Calculated properties

Compound	Space group	Case	Method	Remark	Result	experimental value
Cs6AuPb8	R-3	-	r2SCAN	-	calculated energy gap 0.0 eV	-
CuO2Rh	P63/mmc	temperature: 300	r2SCAN	-	LTC in the direction of easiest heat flow at 300 K from the phonon Boltzmann equation at the r2SCAN level 86.68 W/(m K); lowest principal lattice thermal conductivity at 300 K from the phonon Boltzmann equation with r2SCAN force constants 84.68 W/(m K); ratio of maximum to minimum directional lattice thermal conductivity at 300 K from the Boltzmann transport equation with the r2SCAN functional 1.02; κL (avg., isotopically pure, 300 K, r2SCAN-BTE) 89.04 W/(m K); mean fractional phonon linewidth at T = 300 K from r²SCAN Boltzmann transport calculations 0.4 %; wave-like tunneling fraction of the lattice thermal conductivity at 300 K from the Boltzmann transport equation with r2SCAN 0.0 %	-
Cs2TeI2Cl4	P-1	-	r2SCAN+rVV10	-	mass density 4.00 g/cm^3; E_coh per atom 2.70 eV/atom	-
Bi4O24SbSr8Ta3	P-1	-	HSE06	-	calculated energy gap 3.2 eV	-
Cl2Zn	I-42d	-	r2SCAN+rVV10	-	pressure coefficient of the mean refractive index 42.68 10⁻³ per GPa; stress-optical constant C_max 28.7 per TPa; highest AO figure of merit for longitudinal acoustic waves 37.03 10⁻¹⁵ s³/kg; highest value of the Brillouin figure n⁷p²/(ρv) 439.8 10⁻⁹ m² s/kg	-
CaH4Na5Rb2	P4/mmm	-	r2SCAN	-	calculated energy gap 0.0 eV	-
Li5P2	R-3m	-	r2SCAN	-	mass density 1.57 g/cm^3; signed distance to the hull of all other phases (positive above) 96 meV per atom; E_coh per atom 2.77 eV/atom; DOS at the Fermi level 0.43 per eV per atom	-
NaO2Y	P63/mmc	carriers: electrons	HSE06 with spin-orbit coupling where it matters	-	me* 0.45 mₑ	-
CdSSe2Si	C2221	-	r2SCAN	-	mass density 4.12 g/cm^3; signed distance to the hull of all other phases (positive above) 28 meV per atom; E_coh per atom 3.41 eV/atom	-
BaO3Ti	I-43m	-	r2SCAN	without LO-TO splitting	highest-frequency Γ mode without LO–TO splitting 747 cm⁻¹	BaO3Ti (P4mm): highest zone-centre phonon 515 cm⁻¹ (single crystal, Raman)
BrH4N phase IV	-	-	r2SCAN+D4	-	mass density 2.54 g/cm^3; signed distance to the hull of all other phases (positive above) -91 meV per atom	BrH4N (cubic, Pm-3m): density 2429 kg/m³, or 2.429 g/cm³ (298 K)
Li3Pd2Pt	P-3m1	-	phonons alone in PBEsol, at 300 K	-	electron mean free path at 300 K 28.3 nm	-
KCdGeAs2	P-1	-	r2SCAN+rVV10	-	effective hole mass mh* along the direction of largest mass 35.76 mₑ; energy separation between the highest and second-highest valence bands at the VBM k-point 0.43 eV; smallest splitting between the lowest and next conduction bands near the conduction band minimum 0.38 eV; smallest energy separation to the next band among states near the valence band maximum 0.26 eV; splitting between the spin-up and spin-down conduction band minima 0.00 eV; energy separation between the VBM and the opposite-spin valence band edge 0.00 eV	-
B2MnMo	Amm2	-	PBEsol, at 300 K with vibrations	-	mean atomic volume at T = 300 K from the PBEsol functional with lattice vibrations 9.33 Å³ per atom	-
CaInPd	P-62m	-	r2SCAN, from the optical spectrum	-	intraband plasma frequency 4.55 eV	-
CLi4N2S	P4/mmm	-	HSE06	-	calculated lowest direct bandgap 4.39 eV	-